Mn3Al4Ge2 in C2 by r2SCAN -> calculated E_g 0.0 eV
KNiO2 in P-1, temperature: 300 by Boltzmann equation in PET-OMat, on a structure that the potential relaxed and DFT didn't -> MLIP-predicted mean relative line width of the phonon modes at 300 K from the Peierls-Boltzmann equation 2.42 %, coherence fraction κ_C/κ_L at 300 K (MLIP, BTE) 18.98 %, MLIP-BTE ratio of four-phonon to total scattering for heat-conducting modes at T = 300 K 8.1 %, thermal-conductivity-weighted median phonon mean free path at 300 K from the BTE with a machine-learning interatomic potential 8.3 nm
Li₂MgSc₄Si₈O₂₄ in C2/m by PBEsol -> incompressibility 75 GPa
K₂HfReO₆(311) surface in Fm3̄m by r2SCAN+rVV10 -> surface energy 1.4 J m-2
Sc₈Co₇Rh in Pm3̄m by r2SCAN -> max. atomic moment 1.24 μB, μ_0M 0.01 T, magnitude of the spin polarization at the Fermi level 8 %, energy change from FM to the most stable non-FM ordering -20 meV per magnetic atom
Al₂O₃ in R3m, temperature: 300, grain: 1 by HSE06 -> BTE-predicted c-direction phonon thermal conductivity κ_ph at 300 K in HSE06 17.35 W/(m K) [measured: Al2O3 (sapphire, R-3c): thermal conductivity = 35 W/(m K) (single crystal, along c, 311 K, high vacuum apparatus)]
ordered Mg₀.₅Zn₀.₅O in Pmc2₁, temperature: 300, mass of: Mg, mass: 65.4 by Boltzmann equation in r2SCAN, with Mg's mass set to 65.4 -> relative coherence contribution to the lattice thermal conductivity at 300 K (BTE, r2SCAN, one element's mass changed) 0.37 %, r2SCAN BTE 4ph share of heat-carrying phonon scattering at T = 300 K with mass substitution on one element 8.1 %, mean free path Λ_50 at which the normalized cumulative κ_lat reaches 0.5 (r²SCAN BTE, one element's mass modified, T = 300 K) 115.8 nm, lattice thermal conductivity along the a axis at 300 K from the Boltzmann transport equation in r2SCAN with the atomic mass of one element changed 47.71 W/(m K), κ_L along b at 300 K (r2SCAN, phonon BTE, modified mass for one element) 41.69 W/(m K), phonon thermal conductivity in the c direction at 300 K from the BTE with r2SCAN force constants and one element assigned a different mass 48.72 W/(m K)
CsTi₂SbO₆ in R3, gap: G0W0, wavelength: 193, period: 100, width: 30, height: 150 by Meep, on r2SCAN with the gap of G₀W₀@r2SCAN -> wire grid polarizer contrast ratio at 193 nm 29.5 dB, wire grid polarizer transmission (193 nm) 21 %
Nd2NiRh3Ge4 in P-4m2 by r2SCAN -> mass per unit volume 8.84 g cm⁻³, energy relative to the most stable decomposition products 39 meV/atom, N(E_F) 0.74 per eV per atom
Ba₂Pb(111) surface in Fm3̄m by r2SCAN -> surface energy 0.3 J m-2
BaPt₂Cu in R3̄m by r2SCAN -> mass per unit volume 10.40 g cm⁻³, energy relative to the most stable decomposition products 102 meV/atom, atomisation energy per atom 4.87 eV atom⁻¹, N(E_F) 0.53 per eV per atom
Li3Ti4SbO12 in R3 by r2SCAN -> modulus of rigidity 90 GPa, elastic modulus (E) 227 GPa
AlTiTaO₆ in P4₂nm by r2SCAN+U -> mass per unit volume 6.29 g cm⁻³, energy relative to the most stable decomposition products 21 meV/atom
Ta₂MoCN₂ in P3m1 by r2SCAN -> net spin moment 0.0 μB per atom
epsilon-Bi2O3 in Pccn by r2SCAN+rVV10 -> average volume per atom 17 Å^3/atom [measured: volume = 17.62 Å³/atom (293 K, diffraction)]
Cu₂ZnSiTe₂S₂ in C2 by r2SCANh -> ε_inf 7.85, lowest zone-center optical phonon frequency 69 cm-1, max. Gamma-point phonon frequency (incl. LO/TO splitting) 494 cm-1
CuSc₂AsSe₂ in R3m, wavelength: 248 by HSE06 with independent particles, at long wavelengths -> static refractive index (HSE06, independent-particle approximation) 3.24, Δn(ω→0) (IPA on HSE06 bands) 0.023
Ag2CuTaTe4 in P-42m, temperature: 300 by r2SCAN -> largest eigenvalue of κ_lat (r2SCAN, phonon BTE, T = 300 K) 3.23 W/(m K), Tr(κ_L)/3 of the isotopically pure material at 300 K (BTE, r2SCAN functional) 2.68 W/(m K), relative weight of four-phonon processes in the scattering of heat-conducting phonons at 300 K (r2SCAN Boltzmann transport) 15.5 %, phonon MFP at 50% of cumulative κ_L at 300 K from the Boltzmann transport equation with r2SCAN 118.3 nm, phononic thermal conductivity κ_ph parallel to the crystallographic a axis at 300 K from the BTE at the r2SCAN level 2.38 W/(m K), lattice thermal conductivity along the b axis at 300 K (BTE, r2SCAN) 2.38 W/(m K)
MgTi₂WN₄ in P6₃/mmc by r2SCAN -> average volume per atom 10 Å^3/atom
Bi₄CoRh₃Te₄ in R3 by r2SCAN+rVV10 -> mass per unit volume 10.40 g cm⁻³, energy relative to the most stable decomposition products 32 meV/atom, atomisation energy per atom 3.89 eV atom⁻¹
BiCuO₂ in P2₁/m, temperature: 300, mass of: Bi, mass: 75.0 by Boltzmann equation in PET-MAD, on a structure that the potential relaxed and DFT didn't, with Bi's mass set to 75 -> average κ_L at 300 K (MLIP, BTE, one element's mass modified) 5.08 W/(m K), maximum directional κ_lat at T = 300 K from the phonon BTE with an ML potential and an artificial mass for one element 6.29 W/(m K), smallest principal value of the MLIP-based BTE lattice thermal conductivity tensor at 300 K with the mass of one element artificially altered 3.25 W/(m K), κ_lat anisotropy (max/min) at 300 K from the phonon BTE using an ML potential, with mass substitution on one element 1.93, directionally averaged lattice thermal conductivity of the isotopically pure crystal at 300 K from the Boltzmann transport equation using a machine-learned interatomic potential, with a modified mass for one element 5.10 W/(m K), mean frequency-normalised phonon broadening at 300 K from Boltzmann transport using an ML force field with one element's atomic mass artificially changed 3.81 %
CsSiCl₃ in R3m by HSE06 -> calculated minimum direct band gap 3.23 eV
ZnGa₂O₄ spinel by r2SCAN -> mass per unit volume 6.18 g cm⁻³, energy relative to the most stable decomposition products -54 meV/atom, atomisation energy per atom 4.66 eV atom⁻¹ [measured: density = 6.1544 g/cm³]
Cr₂AlB₂(041) surface in Cmmm by r2SCAN -> electron work function 4.7 eV